We ran DFT (PBEsol) on a neutral Si-on-Ir antisite in TiIrSi (Pnma) (24-atom cell) (remark: doubtful: the average over energy may be far from the value at the Fermi level itself, and can even change the other way) and found that its near-Fermi-level density of states (DOS, window half-width ≈ 0.4 eV) is 0.592 states/eV per atom. We ran DFT (PBE) on an Ag<sub>Sr</sub> center in Pb<sub>3</sub>SrS<sub>2</sub>Se<sub>2</sub> (No. 166) (site fraction 1/4) and found that its calculated maximum gap around the Fermi energy is 0.798 eV and its calculated HOMO-LUMO energy gap ΔE<sub>HL</sub> is 0.000 eV. When the (11-20) surface of In<sub>2</sub>CO (No. 187) (t<sub>film</sub> = 3.9 Å) is calculated with DFT-LDA, the electron affinity χ is 4.88 eV. When a Ta<sub>Ir</sub> center in rutile IrO<sub>2</sub> (site fraction 1/8) is calculated with r2SCAN meta-GGA, the lattice parameter along the a axis is 4.537 Å, the c is 3.149 Å, the mean distance between the dopant and its 6 nearest neighbours is 1.977 Å and the lattice volume change on a per-atom basis is 1.810 %. We ran r2SCAN meta-GGA on the (010) surface of MgCuAl2 (Cmcm) (4.6 Å film) (remark: doubtful: it includes the strain energy of another functional's geometry) and found that its surface formation energy is 1.13 J/m². In experiments on bulk Re (P63/mmc), the band gap is 0 eV (a metal, no gap). We ran r2SCAN+SOC on the (11-20) surface of hcp Re (P63/mmc) (6.9 Å film) and found that its calculated bandgap is 0.00 eV. When the (010) surface of ZrHfO<sub>4</sub> (No. 59) (t<sub>film</sub> = 5.4 Å) is calculated with DFT (PBE), the ionization potential is 4.86 eV. When the (010) surface of TaLiO<sub>3</sub> (No. 63) (t<sub>film</sub> = 11.3 Å) is calculated with DFT (PBEsol), the work function is 5.35 eV. We ran DFT (PBEsol) on the (11-20) surface of In<sub>2</sub>PAs (No. 156) (t<sub>film</sub> = 6.3 Å) and found that its surface formation energy is 0.57 J/m². We ran r2SCAN meta-GGA on the (010) surface of NiPdSi<sub>2</sub> (No. 31) (t<sub>film</sub> = 10.7 Å) and found that its mean distance to the closest neighbouring atom is 2.334 Å, its film thickness t from the outermost nuclear positions is 9.572 Å and its minimum interatomic distance is 2.254 Å. When GaInO<sub>3</sub> (No. 148) is calculated with DFT-LDA, the lattice parameter along the a axis is 5.196 Å, the c is 13.98 Å, the calculated density is 7.089 g cm⁻³, the mean distance to the closest neighbouring atom is 1.971 Å and the minimum interatomic distance is 1.941 Å. We ran HSE06@PBE on a two-dimensional crystal of Ge<sub>2</sub>SSe (No. 26) (2L) (remark: doubtful) and found that its electron affinity χ is 3.35 eV. When TiIn (Imma) is calculated with SevenNet-0 (machine-learned potential) (remark: doubtful: the cell and its end members may not have kept one structure), the mixing enthalpy (reference states: Ti and In, both in space group P63/mmc) is -99.44 meV per atom. We ran DFT (PBEsol) on BiGaNi<sub>2</sub> (No. 26) and found that its B<sub>0</sub> is 112 GPa. We ran MACE-MPA-0 (machine-learned potential) on In<sub>2</sub>Sc<sub>3</sub>N<sub>5</sub> (No. 71) and found that its frequency of the lowest Γ-point optical mode (negative values denote imaginary frequencies) is 98.97 cm-1. When a neutral Cd vacancy in stannite Cu2CdSnS4 (I-42m) (32-atom cell) is calculated with DFT (PBE) (remark: doubtful: the moment doesn't fit the electron count, so bands are partly filled on this k-mesh), the total magnetic moment per cell is 0.863 Bohr magnetons and the maximum site-projected spin moment is 0.051 Bohr magnetons.